Formula  Space group  System  experiment  Method  Remark  Highest-frequency Γ mode without LO–TO splitting [cm^-1]
Zn4STe2Se  Pmm2  -  -  MACE-MPA-0 (machine-learned potential)  without LO-TO splitting  260
CdFeSeTe  R3m  -  -  PET-OMat-S (machine-learned potential)  not the ground state; without LO-TO splitting  178
rammelsbergite (NiAs2)  Pnnm  +1.2% uniaxial strain along [010]  -  DFT (PBEsol)  without LO-TO splitting  288
WSeTe  -  atomically thin sheet, uniaxial strain εxx = +1.5%, x ∥ shortest lattice vector  -  DFT (PBEsol)  without LO-TO splitting  281
MgZnMo2O8  P2  -  -  PET-OMat-S (machine-learned potential)  without LO-TO splitting  814
L10 NiCu  P4/mmm  +1.5% biaxial strain in the (100) plane  -  DFT (PBE)  without LO-TO splitting  260
Ta5W5N12  P321  -  -  MACE-MPA-0 (machine-learned potential)  without LO-TO splitting  510
CsNaH2O2  Pm  -  -  PBE+D3  without LO-TO splitting  3650
Al2CS  R3m  -  -  DFT (PBE)  without LO-TO splitting  718
CaC2-type LuC2  I4/mmm  -  -  MACE-MPA-0 (machine-learned potential)  without LO-TO splitting  1651
Pd2In3Al  Cmmm  -  -  PET-OMat-S (machine-learned potential)  without LO-TO splitting  219
K2PtBr4 (potassium tetrabromoplatinate)  P4/mmm  +2.4% equibiaxial strain in (001)  unstrained K2PtBr4 (P4/mmm): highest zone-centre phonon 232 cm⁻¹ (powder, far-infrared transmission)  DFT (PBE)  without LO-TO splitting  218
SiC (carborundum)  R-3m  uniaxial strain ε = -0.8% along [11-20]  unstrained SiC (3C (zinc blende), F-43m): highest zone-centre phonon 797.5 cm⁻¹ (292 K, FTIR reflectance)  SevenNet-l3i5 (machine-learned potential)  without LO-TO splitting  859
Ru5Cu2Al7  P4/mmm  -  -  PET-OMat-S (machine-learned potential)  without LO-TO splitting  392
NiAs-type chromium monoantimonide  P63/mmc  -  -  PET-OMat-S (machine-learned potential)  without LO-TO splitting  248
KCdI3  Pm-3m  -  -  CHGNet 0.3.0 (machine-learned potential)  without LO-TO splitting  86